Relaxed structures from a DFT study of Li on In's site in InSb (F-43m)

They can include metastable forms and reference structures, such as a clean host or a free molecule. Learned potentials proposed many of the starting structures, and made any amorphous part.

A periodic cell (In26LiSb27, charge -2), relaxed in r2SCAN+rVV10 with forces of up to 0.13 eV/Å left:
54
Lattice="9.7811 0 -9.7811 0 9.7811 -9.7811 9.7811 9.7811 0" pbc="T T T"
In 12.96 12.969 -19.515
In 16.323 16.334 -19.465
Sb 11.201 11.26 -18.151
Sb 14.639 14.629 -17.958
Sb 17.971 18.031 -17.96
In 12.945 9.891 -16.398
In 9.835 12.969 -16.388
In 16.28 13.041 -16.281
In 13.042 16.272 -16.303
In 19.478 16.335 -16.315
In 16.307 19.53 -16.306
Sb 11.407 8.17 -14.713
Sb 8.143 11.436 -14.686
Sb 14.667 11.357 -14.679
Sb 11.384 14.634 -14.705
Sb 14.668 17.92 -14.675
Sb 17.949 14.641 -14.646
In 9.779 9.787 -13.062
In 13.061 13.04 -13.07
In 13.047 6.581 -13.033
In 19.517 12.992 -12.967
In 9.882 16.338 -13.017
In 16.302 16.284 -13.04
In 13.04 19.527 -13.032
In 16.392 9.901 -12.949
Sb 11.432 4.894 -11.426
Sb 8.153 8.152 -11.409
Sb 14.723 8.173 -11.401
Sb 4.882 11.434 -11.421
Sb 11.415 11.418 -11.414
Sb 14.696 14.636 -11.398
Sb 8.165 14.732 -11.399
Sb 11.39 18.028 -11.363
Sb 18.119 11.308 -11.214
In 13.031 16.328 -9.864
In 9.781 6.494 -9.778
In 6.503 9.787 -9.781
In 13.062 9.785 -9.778
In 16.369 12.993 -9.817
In 9.784 13.063 -9.779
Li 9.751 19.332 -9.812
Sb 4.85 8.169 -8.155
Sb 11.411 8.151 -8.151
Sb 11.403 14.727 -8.157
Sb 8.135 4.896 -8.125
Sb 8.152 11.417 -8.146
Sb 14.679 11.435 -8.139
In 3.245 3.295 -6.526
In 6.525 6.581 -6.51
In 9.787 9.784 -6.494
Sb 4.891 4.924 -4.886
Sb 11.419 11.433 -4.87
Sb 8.161 8.173 -4.836
In 6.541 3.297 -3.243

A periodic cell (In63LiSb64, charge -2), relaxed in r2SCAN+rVV10:
128
Lattice="-13.0415 0 13.0415 0 13.0415 13.0415 -13.0415 13.0415 0" pbc="T T T"
In -6.511 3.264 3.251
Sb -11.425 11.423 4.844
Sb -4.891 4.906 4.893
Sb -8.155 8.171 4.887
Sb -14.681 14.678 4.862
In -6.521 0.002 6.521
In -9.794 3.262 6.534
In -3.247 3.263 6.51
In -13.046 6.51 6.537
In -6.52 6.543 6.522
In -9.802 9.817 6.497
In -13.049 13.042 6.485
Sb -11.407 8.162 8.146
Sb -14.673 11.416 8.144
Sb -17.932 14.686 8.149
Sb -11.42 14.669 8.141
Sb -8.149 4.905 8.152
Sb -4.885 8.17 8.158
Sb -8.149 11.414 8.151
Sb -14.677 17.945 8.156
In -6.528 3.264 9.793
In -9.789 6.527 9.791
In -13.047 9.783 9.779
In -6.494 9.819 9.803
In -16.306 13.043 9.776
In -9.778 13.053 9.777
In -13.037 16.309 9.777
In -16.277 19.602 9.804
Sb -11.406 4.874 11.406
Sb -14.668 8.146 11.415
Sb -8.143 8.165 11.407
Sb -17.938 11.416 11.41
Sb -11.409 11.416 11.41
Sb -4.843 11.426 11.426
Sb -21.217 14.679 11.401
Sb -14.672 14.678 11.409
Sb -8.143 14.67 11.42
Sb -17.925 17.946 11.405
Sb -11.413 17.943 11.414
Sb -14.66 21.247 11.422
In -19.546 6.508 13.039
In -13.042 6.49 13.041
In -6.541 6.505 13.044
In -16.303 9.782 13.036
In -9.779 9.782 13.047
In -19.595 13.042 13.034
In -13.041 13.046 13.042
In -6.487 13.045 13.049
In -16.305 16.308 13.045
In -9.777 16.309 13.039
In -13.04 19.598 13.042
Li -13.052 25.93 13.03
In -22.89 16.238 13.092
In -16.274 22.856 13.13
Sb -24.605 14.553 14.516
Sb -14.619 24.542 14.614
Sb -14.677 4.875 14.678
Sb -11.415 8.146 14.668
Sb -17.937 8.162 14.677
Sb -21.236 11.421 14.659
Sb -14.672 11.415 14.674
Sb -8.144 11.417 14.673
Sb -17.94 14.669 14.663
Sb -11.409 14.678 14.674
Sb -4.864 14.681 14.682
Sb -21.215 17.906 14.652
Sb -14.668 17.943 14.669
Sb -8.156 17.945 14.679
Sb -17.95 21.172 14.668
Sb -11.42 21.246 14.664
In -22.903 13.125 16.219
In -26.03 16.238 16.231
In -16.291 6.527 16.295
In -19.583 9.816 16.283
In -13.036 9.782 16.305
In -9.777 13.043 16.307
In -16.304 13.052 16.306
In -19.58 16.296 16.3
In -13.044 16.309 16.307
In -22.828 19.54 16.296
In -16.311 19.56 16.311
In -9.803 19.6 16.282
In -19.563 22.811 16.306
In -13.131 22.859 16.27
In -16.285 26.023 16.283
Sb -14.676 8.165 17.941
Sb -17.93 11.413 17.935
Sb -11.41 11.417 17.94
Sb -21.212 14.648 17.912
Sb -14.662 14.67 17.942
Sb -8.15 14.687 17.935
Sb -24.472 17.906 17.908
Sb -17.934 17.913 17.932
Sb -11.405 17.944 17.929
Sb -21.199 21.176 17.925
Sb -14.667 21.176 17.945
Sb -17.944 24.45 17.941
In -13.037 6.505 19.542
In -22.823 16.297 19.542
In -16.278 9.819 19.592
In -13.032 13.045 19.599
In -19.566 13.054 19.558
In -16.303 16.297 19.579
In -19.563 19.55 19.561
In -22.818 22.81 19.561
In -16.307 22.812 19.56
Sb -14.656 11.426 21.242
Sb -17.92 14.649 21.205
Sb -11.401 14.68 21.227
Sb -21.192 17.913 21.19
Sb -14.655 17.912 21.212
Sb -24.457 21.173 21.175
Sb -17.927 21.179 21.196
Sb -21.182 24.45 21.182
In -19.546 16.297 22.822
In -16.299 19.544 22.826
In -22.813 19.56 22.812
In -19.563 22.812 22.818
In -22.838 26.022 22.842
In -16.226 13.133 22.9
In -13.098 16.247 22.889
In -25.991 22.858 22.853
Sb -17.914 17.912 24.47
Sb -21.177 21.174 24.457
Sb -24.506 24.541 24.51
Sb -14.525 14.562 24.603
In -16.239 16.247 26.03
In -22.85 22.856 25.996

A periodic cell (In63LiSb64, charge -2), relaxed in r2SCAN+rVV10:
128
Lattice="-13.0415 0 13.0415 0 13.0415 13.0415 -13.0415 13.0415 0" pbc="T T T"
Sb -4.887 4.896 4.887
Sb -8.152 8.16 4.888
Sb -11.416 11.415 4.853
Sb -14.673 14.671 4.851
In -13.046 6.519 6.527
In -6.519 6.53 6.522
In -9.799 9.802 6.505
In -13.048 13.044 6.489
In -16.288 16.291 6.504
Sb -11.408 8.155 8.149
Sb -14.671 11.414 8.14
Sb -8.15 11.41 8.15
Sb -17.934 14.679 8.148
Sb -11.417 14.668 8.14
Sb -14.679 17.937 8.149
Sb -8.152 4.897 8.153
Sb -4.887 8.162 8.154
In -9.797 6.514 9.797
In -13.049 9.782 9.779
In -6.507 9.803 9.8
In -16.307 13.04 9.776
In -9.778 13.051 9.779
In -19.579 16.292 9.794
In -13.037 16.311 9.775
In -16.286 19.587 9.797
Sb -11.412 4.858 11.412
Sb -14.668 8.142 11.415
Sb -8.151 8.155 11.408
Sb -17.941 11.414 11.412
Sb -11.409 11.412 11.409
Sb -4.854 11.415 11.417
Sb -21.229 14.672 11.411
Sb -14.673 14.676 11.407
Sb -8.141 14.668 11.416
Sb -17.933 17.936 11.404
Sb -11.414 17.942 11.415
Sb -14.669 21.234 11.414
In -19.556 6.518 13.037
In -13.042 6.491 13.042
In -6.529 6.517 13.045
In -16.304 9.782 13.035
In -9.78 9.782 13.049
In -19.594 13.043 13.037
In -13.041 13.046 13.042
In -6.489 13.044 13.048
In -16.307 16.309 13.045
In -9.776 16.309 13.038
In -13.041 19.597 13.042
Li -13.049 26.055 13.04
In -22.874 16.256 13.113
In -16.265 22.862 13.121
Sb -24.551 14.567 14.571
Sb -14.579 24.539 14.578
Sb -14.67 4.856 14.669
Sb -11.415 8.142 14.668
Sb -17.932 8.154 14.675
Sb -21.229 11.415 14.668
Sb -14.673 11.412 14.673
Sb -8.142 11.414 14.67
Sb -17.941 14.668 14.666
Sb -11.408 14.676 14.676
Sb -4.853 14.671 14.671
Sb -21.197 17.925 14.663
Sb -14.668 17.941 14.667
Sb -8.149 17.937 14.678
Sb -17.935 21.186 14.665
Sb -11.413 21.235 14.669
In -16.285 6.513 16.285
In -19.576 9.802 16.285
In -13.034 9.783 16.304
In -9.775 13.04 16.309
In -22.87 13.115 16.255
In -16.304 13.05 16.306
In -26.011 16.255 16.251
In -19.573 16.301 16.302
In -13.046 16.31 16.309
In -6.503 16.293 16.289
In -22.825 19.552 16.3
In -16.308 19.565 16.308
In -9.797 19.588 16.286
In -19.558 22.816 16.305
In -13.12 22.865 16.265
In -16.261 26.007 16.259
Sb -14.673 8.153 17.93
Sb -17.928 11.406 17.934
Sb -11.413 11.415 17.942
Sb -21.194 14.66 17.929
Sb -14.666 14.668 17.942
Sb -8.148 14.68 17.934
Sb -24.46 17.924 17.927
Sb -17.932 17.924 17.932
Sb -11.404 17.938 17.933
Sb -21.196 21.188 17.929
Sb -14.667 21.189 17.933
Sb -17.934 24.457 17.93
In -13.037 6.518 19.555
In -16.279 9.8 19.58
In -19.561 13.043 19.56
In -13.035 13.046 19.597
In -22.822 16.3 19.552
In -16.303 16.3 19.573
In -9.793 16.294 19.579
In -19.564 19.559 19.562
In -22.82 22.817 19.568
In -16.308 22.818 19.556
In -19.563 26.079 19.562
Sb -14.664 11.415 21.23
Sb -17.93 14.659 21.195
Sb -11.408 14.674 21.23
Sb -21.192 17.924 21.192
Sb -14.664 17.926 21.196
Sb -24.459 21.189 21.192
Sb -17.93 21.186 21.195
Sb -21.194 24.459 21.192
In -19.552 16.3 22.822
In -22.817 19.566 22.817
In -16.3 19.553 22.825
In -19.569 22.818 22.818
In -16.257 13.112 22.869
In -13.112 16.257 22.872
In -26.003 22.865 22.864
In -22.865 26.009 22.867
Sb -14.576 14.571 24.544
Sb -17.927 17.925 24.46
Sb -21.191 21.19 24.458
Sb -24.547 24.546 24.55
In -16.252 16.255 26.01
In -22.861 22.866 26.006

A periodic cell (In26LiSb27, charge -2), relaxed in HSE06:
54
Lattice="9.7811 0 -9.7811 0 9.7811 -9.7811 9.7811 9.7811 0" pbc="T T T"
In 12.967 12.974 -19.519
In 16.323 16.333 -19.47
Sb 11.223 11.274 -18.125
Sb 14.642 14.633 -17.953
Sb 17.974 18.019 -17.968
In 12.957 9.88 -16.389
In 9.828 12.975 -16.38
In 16.282 13.041 -16.283
In 13.042 16.275 -16.303
In 19.48 16.336 -16.318
In 16.313 19.52 -16.312
Sb 11.404 8.166 -14.706
Sb 8.137 11.43 -14.685
Sb 14.666 11.366 -14.679
Sb 11.39 14.635 -14.702
Sb 17.946 14.642 -14.65
Sb 14.669 17.919 -14.674
In 9.777 9.789 -13.062
In 13.06 13.04 -13.065
In 13.047 6.578 -13.035
In 16.381 9.891 -12.959
In 19.517 12.994 -12.972
In 9.876 16.335 -13.017
In 16.302 16.283 -13.04
In 13.034 19.519 -13.026
Sb 11.428 4.896 -11.424
Sb 8.151 8.153 -11.411
Sb 14.713 8.171 -11.397
Sb 4.884 11.43 -11.426
Sb 11.413 11.417 -11.414
Sb 14.693 14.64 -11.399
Sb 8.165 14.726 -11.397
Sb 11.382 18.017 -11.361
Sb 18.098 11.311 -11.237
In 13.03 16.33 -9.86
In 9.781 6.503 -9.778
In 6.503 9.789 -9.782
In 13.062 9.791 -9.774
In 16.365 12.994 -9.819
In 9.785 13.064 -9.778
Li 9.754 19.357 -9.808
Sb 4.859 8.164 -8.156
Sb 11.403 14.722 -8.156
Sb 8.136 4.897 -8.132
Sb 11.413 8.154 -8.149
Sb 8.152 11.416 -8.147
Sb 14.682 11.432 -8.134
In 3.247 3.296 -6.526
In 6.527 6.578 -6.51
In 9.789 9.79 -6.496
Sb 4.892 4.923 -4.886
Sb 11.425 11.431 -4.87
Sb 8.165 8.171 -4.844
In 6.542 3.299 -3.243

A periodic cell (In26LiSb27, charge -1, net moment 1 μB), relaxed in HSE06:
54
Lattice="9.7811 0 -9.7811 0 9.7811 -9.7811 9.7811 9.7811 0" pbc="T T T"
In 12.962 12.985 -19.51
In 16.317 16.338 -19.474
Sb 11.225 11.256 -18.121
Sb 14.642 14.632 -17.944
Sb 17.967 18.001 -17.949
In 12.961 9.882 -16.382
In 9.835 12.984 -16.382
In 6.532 9.77 -16.304
In 16.282 13.045 -16.281
In 13.04 16.291 -16.303
In 19.492 16.335 -16.305
Sb 11.407 8.165 -14.697
Sb 8.143 11.435 -14.678
Sb 14.669 11.362 -14.675
Sb 11.399 14.631 -14.701
Sb 14.673 17.917 -14.67
Sb 17.942 14.637 -14.644
In 9.778 9.798 -13.057
In 13.062 13.042 -13.062
In 9.74 3.226 -12.964
In 6.526 6.514 -13.034
In 13.051 6.587 -13.029
In 3.262 9.769 -13.025
In 16.385 9.898 -12.957
In 9.878 16.337 -13.019
Sb 11.429 4.898 -11.417
Sb 8.152 8.157 -11.407
Sb 14.714 8.174 -11.393
Sb 4.888 11.435 -11.416
Sb 11.414 11.417 -11.41
Sb 14.697 14.636 -11.4
Sb 8.169 14.724 -11.393
Sb 11.401 18 -11.367
Sb 18.104 11.302 -11.233
In 6.592 3.226 -9.817
In 9.783 6.516 -9.776
In 6.506 9.799 -9.778
In 13.062 9.8 -9.772
In 9.787 13.07 -9.774
In 13.043 16.332 -9.844
Li 9.753 19.363 -9.81
Sb 8.143 4.897 -8.13
Sb 4.869 8.163 -8.149
Sb 11.412 8.159 -8.146
Sb 8.155 11.417 -8.144
Sb 14.684 11.434 -8.135
Sb 11.41 14.715 -8.15
In 3.258 3.308 -6.518
In 6.537 6.587 -6.503
In 9.791 9.8 -6.493
Sb 4.897 4.928 -4.881
Sb 11.426 11.434 -4.869
Sb 8.173 8.172 -4.839
In 6.541 3.315 -3.24

A periodic cell (In26LiSb27, charge -2), relaxed in DD-RSH-CAM:
54
Lattice="9.7811 0 -9.7811 0 9.7811 -9.7811 9.7811 9.7811 0" pbc="T T T"
In 12.96 12.969 -19.515
In 16.323 16.334 -19.465
Sb 11.201 11.26 -18.151
Sb 14.639 14.629 -17.958
Sb 17.971 18.031 -17.96
In 12.945 9.891 -16.398
In 9.835 12.969 -16.388
In 16.28 13.041 -16.281
In 13.042 16.272 -16.303
In 19.478 16.335 -16.315
In 16.307 19.53 -16.306
Sb 11.407 8.17 -14.713
Sb 8.143 11.436 -14.686
Sb 14.667 11.357 -14.679
Sb 11.384 14.634 -14.705
Sb 14.668 17.92 -14.675
Sb 17.949 14.641 -14.646
In 9.779 9.787 -13.062
In 13.061 13.04 -13.07
In 13.047 6.581 -13.033
In 19.517 12.992 -12.967
In 9.882 16.338 -13.017
In 16.302 16.284 -13.04
In 13.04 19.527 -13.032
In 16.392 9.901 -12.949
Sb 11.432 4.894 -11.426
Sb 8.153 8.152 -11.409
Sb 14.723 8.173 -11.401
Sb 4.882 11.434 -11.421
Sb 11.415 11.418 -11.414
Sb 14.696 14.636 -11.398
Sb 8.165 14.732 -11.399
Sb 11.39 18.028 -11.363
Sb 18.119 11.308 -11.214
In 13.031 16.328 -9.864
In 9.781 6.494 -9.778
In 6.503 9.787 -9.781
In 13.062 9.785 -9.778
In 16.369 12.993 -9.817
In 9.784 13.063 -9.779
Li 9.751 19.332 -9.812
Sb 4.85 8.169 -8.155
Sb 11.411 8.151 -8.151
Sb 11.403 14.727 -8.157
Sb 8.135 4.896 -8.125
Sb 8.152 11.417 -8.146
Sb 14.679 11.435 -8.139
In 3.245 3.295 -6.526
In 6.525 6.581 -6.51
In 9.787 9.784 -6.494
Sb 4.891 4.924 -4.886
Sb 11.419 11.433 -4.87
Sb 8.161 8.173 -4.836
In 6.541 3.297 -3.243

A periodic cell (In26LiSb27, charge -1, net moment 1 μB), relaxed in DD-RSH-CAM:
54
Lattice="9.7811 0 -9.7811 0 9.7811 -9.7811 9.7811 9.7811 0" pbc="T T T"
In 12.952 12.976 -19.501
In 16.319 16.34 -19.467
Sb 11.199 11.239 -18.147
Sb 14.637 14.629 -17.95
Sb 17.966 18.013 -17.944
In 12.949 9.894 -16.392
In 9.845 12.975 -16.393
In 6.529 9.772 -16.298
In 16.279 13.045 -16.279
In 13.041 16.288 -16.303
In 19.485 16.335 -16.304
Sb 11.409 8.167 -14.706
Sb 14.671 11.35 -14.677
Sb 8.145 11.444 -14.681
Sb 11.395 14.627 -14.705
Sb 14.673 17.917 -14.67
Sb 17.946 14.634 -14.641
In 9.778 9.797 -13.062
In 13.065 13.038 -13.067
In 9.74 3.224 -12.958
In 6.526 6.511 -13.035
In 13.051 6.594 -13.028
In 3.266 9.771 -13.03
In 9.889 16.339 -13.017
In 16.398 9.915 -12.944
Sb 11.435 4.896 -11.418
Sb 8.152 8.156 -11.407
Sb 14.725 8.178 -11.396
Sb 4.884 11.443 -11.414
Sb 11.414 11.417 -11.412
Sb 14.698 14.632 -11.4
Sb 8.172 14.733 -11.392
Sb 11.408 18.011 -11.367
Sb 18.127 11.301 -11.208
In 6.595 3.224 -9.819
In 9.781 6.509 -9.777
In 6.501 9.797 -9.778
In 13.063 9.797 -9.775
In 9.786 13.07 -9.773
In 13.044 16.331 -9.849
Li 9.748 19.336 -9.816
Sb 11.408 14.722 -8.151
Sb 8.141 4.894 -8.123
Sb 4.859 8.166 -8.145
Sb 11.411 8.156 -8.148
Sb 8.151 11.416 -8.143
Sb 14.685 11.436 -8.138
In 3.255 3.307 -6.52
In 6.539 6.594 -6.502
In 9.789 9.797 -6.49
Sb 4.896 4.932 -4.882
Sb 11.423 11.437 -4.868
Sb 8.172 8.175 -4.827
In 6.543 3.319 -3.238
